Computed values

compound  symmetry  case  method  remark  average volume per atom [Å3/atom]  experiment
GaGe2SbTe5  P3m1  -1.5% equibiaxial strain in (0001)  rVV10  -  30  -
ZnAl2CGe  P3m1  -  PET-OMAD-S (machine-learned potential)  doubtful: it relaxed to a cell whose proportions differ from the given one's by over 8%  16  -
MgZn2Te3  Imm2  +1% biaxial strain in the (001) plane  GGA-PBEsol  -  30  -
platinum disulfide (PtS2)  P-3m1  -  PBE+D3(BJ)  -  17  volume = 18.26 Å³/atom (diffraction)
copper aluminum ditelluride (CuAlTe2)  P3m1  -  GGA-PBEsol  -  27  -
PbSi2Ge3  P3m1  +2.25% biaxial strain in the (0001) plane  MACE-MPA-0 (machine-learned potential)  -  25  -
51R-silicon carbide  R3m  +1% equibiaxial strain in (0001)  EDIP (force field)  -  11  unstrained SiC (51-layer polytype, R3m): volume = 10.34 Å³/atom (diffraction)
Nb2ZrN3  P2/m  -  GGA-PBEsol  -  11  -